crystal & space group & system & theory & V/N [A^3/atom] & experimental value \\
\hline
tetragonal MgSnO$_{2}$ & P4mm & - & MACE-MPA-0+D3(BJ) (machine-learned potential) & 17.1 & - \\
cubic perovskite CaHfO$_{3}$ & - & - & PET-OMat-S+D3(BJ) (machine-learned potential) & 13.6 & - \\
tetragonal GaAl$_{2}$P$_{3}$ & I$\bar{4}$m2 & - & GFN1-xTB (tight binding) & 21.8 & - \\
TaNO & C2/m & - & PBEsol & 13.4 & volume = 13.51 Å³/atom (diffraction) \\
cubic Cu$_{3}$Ge & Pm$\bar{3}$m & - & PBE & 12.9 & - \\
Hf4Co7Ge6 & Im-3m & at 5 GPa & PBEsol & 13.3 & - \\
inverse perovskite LiSrH3 & Pm-3m & - & PET-OMat-S (machine-learned potential) & 11.0 & - \\
orthorhombic Ba$_{3}$AlAs$_{3}$ & Cmce & +4.5% isotropic strain within the (001) plane & PET-OMAD-S+D3(BJ) (machine-learned potential) & 32.6 & unstrained Ba3AlAs3 (Cmce): volume = 32.33 Å³/atom (200 K, diffraction) \\
gamma-Ta$_{5}$Si$_{3}$ & - & - & PET-MAD-S 1.6 (machine-learned potential) & 15.9 & Ta5Si3 (I4/mcm): volume = 15.44 Å³/atom (diffraction) \\
monoclinic ordered Ta$_{0.5}$Nb$_{0.5}$WAs$_{4}$ & Cm & - & PET-MAD-S 1.6 (machine-learned potential) & 17.7 & - \\
orthorhombic MoTi$_3$CN & Imm2 & uniaxial strain ∥ [010]: +1.5% & CHGNet 0.3.0 (machine-learned potential) & 12.8 & - \\
tetragonal KScTi$_{2}$O$_{6}$ & P4/mmm & - & MACE-MPA-0 (machine-learned potential) & 11.6 & - \\
trigonal Pb$_{2}$Sc$_{2}$Se$_{5}$ & P$\bar{3}$m1 & - & LDA & 24.8 & - \\
orthorhombic ordered Sn$_{0.5}$Ge$_{0.5}$HfO$_{4}$ & Cmm2 & 2 GPa & PBE & 11.9 & - \\
orthorhombic ordered In$_{0.5}$Ga$_{0.5}$As & Aem2 & - & SCAN & 25.3 & - \\
monoclinic ordered YSc$_{0.5}$In$_{0.5}$N$_{2}$ & C2/m & - & LDA & 12.8 & - \\